- MgCN$_2$ (space group R$\bar{3}$m): DFT (LDA) mean atomic volume 11 A^3/atom
- B2 RhAl (space group Pm-3m): DFT-PBEsol mean atomic volume 13 A^3/atom
- AuCu3-type YIn3 (space group Pm-3m): DFT-PBE mean atomic volume 25 A^3/atom; vs measured: volume = 24.33 Å³/atom (diffraction)
- ordered Si$_{0.5}$Sn$_{0.5}$ (space group P6$_3$mc), +2.25% biaxial strain parallel to (0001): GFN1-xTB (tight binding) mean atomic volume 28 A^3/atom
- B2 MgAg (space group Pm$\bar{3}$m): DFT (r2SCAN) mean atomic volume 18 A^3/atom; vs measured: volume = 18.16 Å³/atom (diffraction)
- TiSi$_2$ (space group I4/mmm): DFT-PBEsol mean atomic volume 14 A^3/atom; vs measured: TiSi2 (Fddd): volume = 14.14 Å³/atom (diffraction)
- 2H delafossite CuInO$_2$: DFT (LDA) mean atomic volume 13 A^3/atom; vs measured: CuInO2 (R-3m): volume = 13.60 Å³/atom (diffraction)
- Cu$_2$AgSn (space group P$\bar{6}$m2): DFT-PBEsol mean atomic volume 17 A^3/atom
- ordered AlAs$_{0.75}$P$_{0.25}$ (space group P$\bar{4}$3m): DFT (LDA) mean atomic volume 22 A^3/atom
- GaAlSb2 (space group R-3m): DFT-PBEsol mean atomic volume 23 A^3/atom
- rock-salt HfN: DFT-PBE mean atomic volume 12 A^3/atom; vs measured: volume = 11.53 Å³/atom (diffraction)
- Ni$_2$B (space group I4/mcm): AM05 mean atomic volume 8 A^3/atom; vs measured: volume = 8.82 Å³/atom (diffraction)
- Cs$_2$NiF$_6$ (space group Fm$\bar{3}$m): DFT-PBEsol mean atomic volume 19 A^3/atom
- rock-salt LiCl (space group Fm$\bar{3}$m): DFT-PBE mean atomic volume 17 A^3/atom; vs measured: volume = 17.00 Å³/atom (diffraction)
- MgScB4 (space group Pmmm): PET-OMAD-S (machine-learned potential) mean atomic volume 10 A^3/atom
- ordered AlP$_{0.5}$As$_{0.5}$ (space group P$\bar{4}$m2), +3% biaxial strain parallel to (001): DFT-PBEsol mean atomic volume 22 A^3/atom